Q: What does DFT (PBEsol) give for H4FeO2Cl2 (C2/m) (+1.5% uniaxial strain along [001])?
A: The mean atomic volume is 11.9 Å³ per atom.
In the lab, unstrained H4FeO2Cl2 (C2/m) shows a volume of 12.06 Å³/atom (diffraction).

Q: What does rVV10 give for C6H8O5 (P2/c) (at 4 GPa)?
A: The mean atomic volume is 7.3 Å³ per atom.
Experiment gives C6H8O5 (P2/c) at ambient pressure a volume of 8.54 Å³/atom (203 K, diffraction).